crystal, symmetry, case, functional, remark, result, expt.
Zr₈CaSr₇O₂₄, Pm3̄m, -, MACE-MPA-0 (machine-learned potential), without LO-TO splitting, highest Γ-point phonon frequency 816 cm^-1, -
GeSi₂O₆, C2, -3% biaxial strain in the (001) plane, vdW-DF2, -, calculated minimum direct energy gap 4.856 eV, -
Co₁₄Mn₃SmEr, R3m, -, DFT-PBE, -, formation energy -0.06 eV per atom, -
InB₂N₃, P3m1, -, DFT-PBEsol, doubtful, elastic stiffness coefficient c44 96.75 GPa; νH 0.301; longitudinal wave speed cL in a polycrystal 8.097 km s⁻¹; aggregate shear-wave velocity VS 4.323 km s⁻¹; Debye temperature from elastic constants 700.2 K, -
Mn4GaAlB4, C2/m, +0.5% biaxial strain in the (010) plane, DFT-PBE, -, DOS near EF (about ±0.2 eV) 0.544 states/eV per atom; spin polarization P close to the Fermi level 30.99 %; maximum local spin moment 0.452 Bohr magnetons; E_strained − E_unstrained 0.504 meV per atom; average in-plane stress (tensile positive) 2.381 GPa, -
ScYLa₂O₆, P3m1, -, MACE-MPA-0+D3(BJ) (machine-learned potential), -, V/N 14.1 Å³/atom, -
SnSi₅C₆, P3m1, -2.4% biaxial strain in the (10-10) plane, MACE-MPA-0 (machine-learned potential), -, E_strained − E_unstrained 19.01 meV per atom; average in-plane stress (tensile positive) -11.55 GPa, -
TaCu₃Se₄, P4̄3m, -, DFT (r2SCAN), -, lowest zone-center optical phonon frequency (negative if imaginary) 70.18 cm^-1, -
Ta₂LiKO₆, R3, -, DFT-PBE, doubtful, reciprocal of the direction-averaged inverse hole effective mass 1.802 mₑ, -
In4Se3S, Pm-3m, +1.5% uniaxial strain along [111], DFT (r2SCAN), -, V/N 24.7 Å³/atom, -
Ga2SeS, -, sheet, MACE-MPA-0 (machine-learned potential), without LO-TO splitting, highest Γ-point phonon frequency 305 cm^-1, -
Co₁₁Sr₃B₄, P6/mmm, -, DFT-PBE, -, formation energy -0.03 eV per atom, -
Hg₂PI, P3m1, -, PBE+D3(BJ), -, V/N 31.8 Å³/atom, -
Co₂LaBaO₆, P4/mmm, spins alternating (001) planes, DFT-PBEsol, -, unit-cell edge length a 3.788 Å; lattice parameter c 7.860 Å; density 7.216 g/cm³; avg. NN distance rNN 2.063 Å, "Co2LaBaO6 (P4/mmm): a = 3.9, c = 7.716 Å (X-ray powder diffraction)"
TaSi2, I4/mmm, on the lattice of WSi2, DFT-PBE, -, DOS near EF (about ±0.2 eV) 0.272 states/eV per atom, -
BTaC2, P63mc, -, RPBE, -, lowest zone-center optical phonon frequency (negative if imaginary) -79.88 cm^-1, -
MoTi, Cmmm, at 8 GPa, revTPSS, -, density of states at the Fermi level 1.111 states/eV per atom; Fermi velocity averaged over the Fermi surface 4.654 10⁵ m/s, -
BAs, F-43m, on the lattice of BP, GW (G0W0 from PBEsol), -, calculated minimum direct energy gap 4.382 eV, "unstrained BAs (zinc blende, F-43m): smallest direct gap 4.12 eV (300 K, spectroscopic ellipsometry)"
OsPAs, Pmn2₁, -, DFT-PBEsol, -, reciprocal of the direction-averaged inverse hole effective mass 1.150 mₑ, -
CdZnSe2, P3m1, -, PET-OMat-S (machine-learned potential), -, V/N 26.7 Å³/atom, -
NbW2Mo, P2/m, -1% biaxial strain in the (001) plane, DFT (r2SCAN), -, unit-cell edge length a 2.736 Å; b 4.490 Å; lattice parameter c 5.332 Å; density 14.32 g/cm³; avg. NN distance rNN 2.736 Å; min. Mo–1NN distance 2.736 Å, -
D03 Mn₃Ge, -, -, AM05, doubtful, magnetic moment per atom 0.26 Bohr magnetons per atom, "Mn3Ge (D0_22, I4/mmm): saturation moment per atom 0.23 μB (298 K, composition Mn3.4Ge)"
Ga₂NP, P3̄m1, -, DFT-PBEsol, -, DOS near EF (about ±0.2 eV) 0.318 states/eV per atom; Fermi velocity averaged over the Fermi surface 9.370 10⁵ m/s, -
ZnMg₃O₄, R3̄m, at 9 GPa, DFT-PBEsol, -, unit-cell edge length a 2.943 Å; lattice parameter c 28.75 Å; density 4.671 g/cm³; avg. NN distance rNN 2.072 Å; min. Mg–1NN distance 2.060 Å; longest Mg–neighbour distance in the first coordination sphere 2.077 Å, -
FeMoLa₂Ge₂, P4̄m2, -, SevenNet-0 (machine-learned potential), doubtful: it relaxed to a cell whose proportions differ from the given one's by over 8%, lowest zone-center optical phonon frequency (negative if imaginary) 51.63 cm^-1, -
HfTi3O8, Pmmm, -, PW91, doubtful, effective mass of electrons 0.95 mₑ, -
BeCl2, P-3m1, -, PBE+D3(BJ), -, lowest zone-center optical phonon frequency (negative if imaginary) 129.8 cm^-1; average ε∞ 3.568, -
Ga4InP3As2, Cm, -, PET-OMAD-S (machine-learned potential), -, V/N 22.1 Å³/atom, -
ZnGeO₃, R3m, on the lattice of ZnSiO3, rev-vdW-DF2, -, calculated VBM–CBM gap 0.00 eV, -
Cu4Sn2SiGeO12, R3, -, r2SCAN+rVV10, -, formation energy -1.47 eV per atom, -
SnNiC, F4̄3m, -, MACE-MPA-0 (machine-learned potential), -, V/N 14.2 Å³/atom, -
PtCrS₄, P2/m, "+3% biaxial strain in the (100) plane, other dimensions held", rVV10, -, avg. NN distance rNN 2.432 Å; min. Cr–1NN distance 2.426 Å; longest Cr–neighbour distance in the first coordination sphere 2.436 Å, -